Benchmark for Y2O3 (Ia-3)

### Lattice thermal conductivity at 300 K
| source | value | notes |
|---|---|---|
| Boltzmann equation in PET-MAD, on a structure that the potential relaxed and DFT didn't, by the Boltzmann equation in a learned potential | 12.29 W/(m K) | calculated |
| Boltzmann equation in PET-OMat, on a structure that the potential relaxed and DFT didn't, by the Boltzmann equation in a learned potential | 11.23 W/(m K) | calculated |
| lab | 13.5 W/(m K) | thermal conductivity, cubic, single crystal, 300 K |
| lab | 14 W/(m K) | thermal conductivity, 293 K |
| lab | 13.6 W/(m K) | thermal conductivity, bixbyite, 303 K, undoped |
| lab | 14.8 W/(m K) | thermal conductivity, polycrystal, 99.99% dense, 295 K, laser flash |